Within HSE06 hybrid DFT, ZnMg<sub>3</sub>O<sub>4</sub> in Pm-3m, cubic (-1.5% uniaxial strain along [111]) is found to have a calculated band gap of 4.24 eV.
Within M06-SX, InAlPSb in R3m (on the lattice of GaAlPSb) is found to have a calculated band gap of 0.24 eV.
Within optB88-vdW, Pb<sub>2</sub>BaI<sub>6</sub> in R-3m, rhombohedral is found to have a calculated band gap of 2.23 eV.
wurtzite CdTe (at 4 GPa) was studied in DFT-LDA, where its calculated band gap equals 0.84 eV. In the lab, CdTe (P63mc) shows a band gap of 1.47 eV (film, UV-Vis absorption).
InCd<sub>3</sub>La<sub>6</sub> in Pmm2, orthorhombic was studied in HSE06 hybrid DFT, where its calculated band gap equals 0.00 eV.
Within r2SCAN meta-GGA, AgLaCaSeTe<sub>2</sub> in Cmcm, orthorhombic (on the lattice of SrLaAgSeTe2) is found to have a calculated band gap of 1.39 eV.
Within GW (G0W0 from HSE06), CdZn<sub>3</sub>SSe<sub>2</sub>Te in Cm, monoclinic is found to have a calculated band gap of 2.24 eV.
PdRhBa<sub>2</sub> in R3m, rhombohedral (+2.25% uniaxial strain along [1-100], other dimensions held) was studied in HISS+SOC, where its calculated band gap equals 0.00 eV.
HfV2In4 in I4/mmm was studied in DFT-LDA, where its calculated band gap equals 0.00 eV.
Within r2SCAN meta-GGA, BeSr<sub>2</sub>As<sub>2</sub> in Cmc2<sub>1</sub>, orthorhombic is found to have a calculated band gap of 0.00 eV.
Within GGA-PBEsol, NbTaAgLiO<sub>6</sub> in R3, rhombohedral is found to have a calculated band gap of 2.13 eV.
CdCa<sub>4</sub> in P-1, triclinic was studied in HSE06 hybrid DFT, where its calculated band gap equals 0.00 eV.
InAlSb2 in R3m (+1.5% biaxial strain in the (0001) plane) was studied in GLLB-SC, where its calculated band gap equals 0.84 eV.
2H-CuYO<sub>2</sub> (+1% biaxial strain in the (0001) plane) was studied in HSE06 hybrid DFT, where its calculated band gap equals 3.91 eV. In the lab, unstrained CuYO2 (phase not stated) shows an optical gap of 3.5 eV.
Al3InN4 in P-43m was studied in revM06, where its calculated band gap equals 5.67 eV.
Within QSGW, RuCa<sub>2</sub>H<sub>6</sub> in Fm-3m, cubic is found to have a calculated band gap of 4.88 eV.
Within r2SCAN meta-GGA, CuGeAsTe in R3m, rhombohedral (on the lattice of CuSiAsTe) is found to have a calculated band gap of 0.00 eV.
Ag4Li2InGa in P4/mmm was studied in DFT-LDA, where its calculated band gap equals 0.00 eV.
Within HSE06 hybrid DFT, LaWN3 in P21/m is found to have a calculated band gap of 2.63 eV. Experiment gives LaWN3 (R3c) a band gap of 1.2 eV (powder).
Within HSE06 hybrid DFT, In<sub>2</sub>TeS in Pmn2<sub>1</sub>, orthorhombic (remark: doubtful: the k-points may have missed a band edge, or a crossing of bands) is found to have a calculated band gap of 1.32 eV.
8H-SiC in P6<sub>3</sub>mc, hexagonal (at 2.5 GPa) was studied in WC, where its calculated band gap equals 1.68 eV. When SiC (8H, P63mc) at ambient pressure is measured, the band gap is 2.86 eV (indirect, exciton gap).
Hf2As3S in P4mm was studied in rev-vdW-DF2, where its calculated band gap equals 0.00 eV.
ScPt2Ga in P63/mmc was studied in GGA-PBEsol, where its calculated band gap equals 0.00 eV.
Within HSE12, Ga<sub>4</sub>N<sub>3</sub>P in I-42m, tetragonal is found to have a calculated band gap of 2.07 eV.